Computed values

When GdLaO3 in P3m1 is calculated with SevenNet-0 (machine-learned potential), the cell volume per atom is 15.6 Å³/atom.

We ran r²SCAN on trigonal Ga2AlAs3 in P3m1, trigonal (+2.4% biaxial strain in the (0001) plane) and found that its cell volume per atom is 23.7 Å³/atom.

When cubic Sr2ZrTiO6 in Fm-3m, cubic is calculated with PBE, the cell volume per atom is 13.4 Å³/atom.

We ran PBEsol on tetragonal Co3Cu3Cd2N2 in P-4m2, tetragonal (+2.4% biaxial strain in the (001) plane) and found that its cell volume per atom is 11.6 Å³/atom.

We ran PET-OMat-S (machine-learned potential) on vacancy-ordered double perovskite K2SnCl6 in Fm-3m, cubic (+2% uniaxial strain along [111]) and found that its cell volume per atom is 30.3 Å³/atom. Measurements on unstrained K2SnCl6 (Fm-3m) find a volume of 27.64 Å³/atom (diffraction).

We ran PBE on cubic Al3BN4 in P-43m, cubic and found that its cell volume per atom is 9.4 Å³/atom.

We ran PET-OMAD-S (machine-learned potential) on orthorhombic TiPO4 in Cmcm, orthorhombic (-1% biaxial strain in the (010) plane) and found that its cell volume per atom is 10.5 Å³/atom. In the lab, unstrained TiPO4 (Cmcm) shows a volume of 11.09 Å³/atom (diffraction).

We ran PBEsol on monoclinic TaNbC in P2/m, monoclinic (+1% biaxial strain in the (001) plane) and found that its cell volume per atom is 13.9 Å³/atom.

When cubic ZrRu3C in Pm-3m, cubic is calculated with optB88-vdW, the cell volume per atom is 13.9 Å³/atom.

We ran PET-OMat-S (machine-learned potential) on hexagonal SiO2 in P6222, hexagonal and found that its cell volume per atom is 14.0 Å³/atom. When SiO2 (P6222) is measured, the volume is 13.23 Å³/atom (diffraction).

We ran MACE-MPA-0 (machine-learned potential) on tetragonal InS in I4/mcm, tetragonal and found that its cell volume per atom is 27.0 Å³/atom. In the lab, InS (Pnnm) shows a volume of 23.29 Å³/atom (diffraction).

When hexagonal NbSSe in P-6m2, hexagonal (+3% uniaxial strain along [0001]) is calculated with LDA, the cell volume per atom is 19.7 Å³/atom.

When Li2TaNbS6 in R-3 is calculated with PBEsol, the cell volume per atom is 18.4 Å³/atom.

When Ir2Cu3Al3 in P-6m2 (at 6 GPa) is calculated with PET-OMAD-S (machine-learned potential), the cell volume per atom is 13.8 Å³/atom.

We ran MACE-MPA-0+D3(BJ) (machine-learned potential) on tetragonal Al2PSb in P-4m2, tetragonal and found that its cell volume per atom is 24.0 Å³/atom.

When cubic LiC in Fm-3m, cubic is calculated with MACE-MPA-0 (machine-learned potential), the cell volume per atom is 9.3 Å³/atom. Measurements on LiC (Immm) find a volume of 11.99 Å³/atom (diffraction).